Within DFT-PBE, Tb5NiBi3 (P-62m) is found to have a formation enthalpy of -0.69 eV/atom. tetragonal C2 Ge1 In1 Re6 (P4/mmm) was studied in DFT-PBEsol, where its DOS near E_F (about ±0.2 eV) equals 0.953 states/eV per atom. CsCl-type RhAl was studied in DFT-r2SCAN, where its elastic stiffness constant C44 equals 116.8 GPa, its ν (Hill average) equals 0.294, its polycrystalline longitudinal elastic wave velocity v_l equals 6.540 km s⁻¹, its transverse elastic wave velocity in the polycrystal equals 3.532 km s⁻¹ and its Debye temperature (elastic) equals 494.6 K. rhombohedral Hg4 Se1 Te3 (R3m) (+1% uniaxial strain along [0001]) was studied in DFT-PBE, where its a-axis length equals 4.635 Å, its c lattice constant equals 45.91 Å, its density equals 7.372 g/cm³, its ⟨d_NN⟩ equals 2.823 Å, its shortest Te–neighbor distance in the first coordination shell equals 2.870 Å and its d_max from Te to its first coordination shell equals 2.904 Å. CsLi3S2 (P-3m1) was studied in DFT-PBE, where its electron effective mass m* equals 0.44 mₑ. monoclinic Al1 N6 Sc2 Y3 (P2/m) was studied in DFT-PBEsol, where its bulk elastic modulus equals 186 GPa. Within DFT-r2SCAN, B2 RuAl (-1.2% uniaxial strain along [110]) is found to have a DOS near E_F (about ±0.2 eV) of 0.740 states/eV per atom, a mean carrier speed at the Fermi energy of 5.887 10⁵ m/s, an E(ε) − E(0) of 1.919 meV atom⁻¹ and a uniaxial tensile stress (negative in compression) of -3.882 GPa. As measured, VCoSi (Pnma) has a volume of 12.23 Å³/atom (293 K, diffraction). Within CHGNet 0.3.0 (machine-learned potential), VCoSi (Pnma) is found to have a V/N of 12.0 Å^3/atom.